Within optB88-vdW, MgMnTeO₆ (P312) (remark: not the ground state) is found to have a calculated largest E_g near the Fermi energy of 1.126 eV and a calculated HOMO-LUMO gap of 1.126 eV. Within RS-DDH, the neutral V_O defect (site 4 of 8) in LiNb₃O₈ (lithium triniobate) (P1) (36 atoms/cell) is found to have a calculated largest E_g near the Fermi energy of 3.302 eV, a calculated HOMO-LUMO gap of 1.038 eV, a net spin magnetisation per cell of 2 μ_B and a largest on-site spin moment of 0.395 μ_B. In experiments on undoped LiNb3O8 (P21/c), the band gap is 3.89 eV (powder, optical absorption edge). Within DFT (LDA), the neutral V_S defect (site 3 of 4) in Cd₄ZnS₄Se (Cm) (30 atoms/cell) is found to have a calculated largest E_g near the Fermi energy of 1.083 eV and a calculated HOMO-LUMO gap of 1.083 eV. Within DD-r2SCANH, the Ni_N defect in pyrite platinum dinitride (1 in every 16 substituted) (remark: doubtful) is found to have a calculated largest E_g near the Fermi energy of 0.436 eV and a calculated HOMO-LUMO gap of 0.436 eV. The neutral P_In defect (site 4 of 4) in In₇NP₆ (Imm2) (28 atoms/cell) was studied in hybrid DFT (HSE06), where its calculated largest E_g near the Fermi energy equals 0.858 eV and its calculated HOMO-LUMO gap equals 0.858 eV. The Au_P defect (site 4 of 5) in BeP₂ (beryllium diphosphide) (C2/c) (1 in every 32 substituted) was studied in DFT (LDA), where its calculated largest E_g near the Fermi energy equals 0.533 eV and its calculated HOMO-LUMO gap equals 0.533 eV. A sheet of Mg2SeI2 was studied in HISS, where its calculated largest E_g near the Fermi energy equals 3.990 eV and its calculated HOMO-LUMO gap equals 3.990 eV. The Ga_Al defect (site 2 of 2) in ZnAl₂SeTe₃ (P1) (25% Ga-doped) was studied in DFT-PBEsol, where its calculated largest E_g near the Fermi energy equals 1.109 eV and its calculated HOMO-LUMO gap equals 1.109 eV. Within LAK, the neutral As_Sb defect (next to 4 In) in InAlAsSb (P3m1) (32 atoms/cell) is found to have a calculated largest E_g near the Fermi energy of 0.437 eV and a calculated HOMO-LUMO gap of 0.437 eV. The Se_O defect (site 3 of 3) in Ta₂O₅ (ditantalum pentoxide) (Cmmm) (3.33% Se-doped) was studied in HISS, where its calculated largest E_g near the Fermi energy equals 2.964 eV and its calculated HOMO-LUMO gap equals 2.964 eV. Experimentally, undoped Ta2O5 (phase not stated) has a band gap of 4.0 eV (approximate). Sn₂Ge₃Se₄Te (Cm) was studied in B3PW91 (remark: doubtful), where its calculated largest E_g near the Fermi energy equals 0.617 eV and its calculated HOMO-LUMO gap equals 0.617 eV. The In_Cd defect (site 4 of 6) in Cd₂STe (Pm) (1 in every 12 substituted) was studied in DFT (r2SCAN), where its calculated largest E_g near the Fermi energy equals 0.510 eV and its calculated HOMO-LUMO gap equals 0.000 eV.